Calculations on Ni5PtPdCo2 (Cm) with HSE06 (remark: doubtful: the cell isn't fully relaxed) yield a formation energy of -0.24 eV/atom.
With r2SCAN, we obtain for TiCeGe (P4/nmm) a net magnetic moment of 0.85 μB/atom.
With PBEsol, we obtain for a (1 0 0) slab of NiCo2W (I4/mmm) (5.4 Å film) a density of states within about 0.2 eV of the Fermi level of 1.633 states/eV per atom.
With r2SCAN, we obtain for a (1 1 0) slab of Ru5Nb2Ti3 (P2/m) (11.2 Å film) a surface energy of 2.72 J/m2.
Calculations on Cs-site K in Zn4CsP3 (P4/mmm) (1 in 4) with vdW-DF3-opt1 (remark: doubtful: it includes the strain energy of another functional's geometry) yield a substitution energy of 0.31 eV.
With HSE06, we obtain for the (001) surface of La2Au4Ag3 (Fmmm) (7.2 Å film) a computed band gap of 0.00 eV.
Calculations on AgCuCeK2S4 (Cm) with PBEsol yield a volume of 22.7 Å³/atom.
With HSE12+SOC, we obtain for a (0 1 0) slab of HgCd2Se2Te (Imm2) (11.1 Å film) (remark: doubtful: it includes the strain energy of another functional's geometry) a surface energy of 0.25 J/m2.
Calculations on Ag2AlBO4 (I-4) with optPBE-vdW (remark: doubtful: it includes the strain energy of another functional's geometry) yield a formation energy of -1.86 eV/atom.
Calculations on Ge-site As in Y4SiGeS2 (I-4m2) (1 in 4) with r²SCAN+SOC yield a substitution energy of -1.80 eV.
Calculations on a (1 1 0) slab of AlAuTi (F-43m) (6.4 Å film) with LDA yield a work function of 4.04 eV.
Calculations on O-site Br in hafnon (HfSiO4) (1 in 24) with r2SCAN yield a net spin moment of the cell of 1 μB and a largest spin moment on one atom of 0.241 μB.
With rSCAN, we obtain for ZrSi2 (P21/m) a density of states within about 0.4 eV of the Fermi level of 0.269 states/eV per atom.
With HSE06, we obtain for Ag2Cr2SbS6 (C2/m) a shortest distance between two atoms of 2.366 Å.
Calculations on Cd substituting for Mg (next to 3 In, 3 Ir, 4 Mg and 1 Ni) in Mg4IrNiIn2 (P-6m2) (1 in 16) with HSE06 yield a density of states within about 0.4 eV of the Fermi level of 0.375 states/eV per atom.
With PET-OMAD-S (machine-learned potential), we obtain for a neutral Sn interstitial in SiSn (P2/m) (24-atom cell, Sn-rich) a formation energy of 1.58 eV.
Calculations on ZnAg2Br4 (P-42m) with HSE06 yield a mean electron effective mass of 0.31 m_e.
Calculations on a (10-10) slab of BiKS2 (P-3m1) (7.0 Å film) with PBEsol yield an electron affinity of 3.51 eV.
Calculations on a (1 0 0) slab of YLa2Mg (I-4m2) (12.3 Å film) with HISS yield a computed band gap of 0.00 eV.
With HSE06, we obtain for PtSrBa (F-43m) (remark: doubtful: it includes the strain energy of another functional's geometry) a formation energy of -0.64 eV/atom.
With MACE-MPA-0 (machine-learned potential), we obtain for Fe-site Ni (8-fold site) in η-Fe5Si3 (1 in 20) a substitution energy of -0.06 eV.
With WC, we obtain for a (1 1 0) slab of In5Y4Ba (P4/mmm) (5.3 Å film) (remark: doubtful) a density of states within about 0.2 eV of the Fermi level of 0.888 states/eV per atom.
Calculations on Y-site Sc (site 1 of 3) in monoclinic Y2O3 (1 in 18) with r²SCAN+rVV10 yield a substitution energy of 0.54 eV.
Calculations on Nb-site Mg in NbO (Pm-3m) (1 in 12) with LDA (remark: doubtful: it includes the strain energy of another functional's geometry) yield a substitution energy of 0.36 eV.
With N12, we obtain for the (001) surface of HoCoGe2 (Cmcm) (4.1 Å film) a work function of 3.23 eV.
In experiments on MoMgO4 (C2/m), the volume is 13.23 Å³/atom (293 K, diffraction). Calculations on wolframite-type MoMgO4 with PBEsol yield a volume of 10.8 Å³/atom.
Calculations on a (0 0 1) slab of TiNdGe (P4/nmm) (7.8 Å film) with r2SCAN yield a computed band gap of 0.00 eV.
Calculations on the (110) surface of BaTiV2O8 (C2/m) (4.7 Å film) with r2SCAN yield an electron affinity of 4.90 eV.
With rVV10, we obtain for a neutral missing Pd atom in Al3PdCo2 (P4/mmm) (24-atom cell) a density of states within about 0.4 eV of the Fermi level of 0.467 states/eV per atom.
With LDA, we obtain for the (110) surface of Mn2ZnGa (Fm-3m) (8.3 Å film) a density of states within about 0.2 eV of the Fermi level of 0.827 states/eV per atom and a largest spin moment on one atom of 3.505 μB.
Calculations on InTl3Cu4Te8 (C2) with HSE06 (remark: doubtful: it includes the strain energy of another functional's geometry) yield an energy of mixing from CuInTe2 and CuTlTe2 in the I-42d structure of 0.334 meV/atom.
With PBEsol, we obtain for a (10-10) slab of Al6RuSi2 (P-62m) (11.7 Å film) a density of states within about 0.2 eV of the Fermi level of 0.262 states/eV per atom.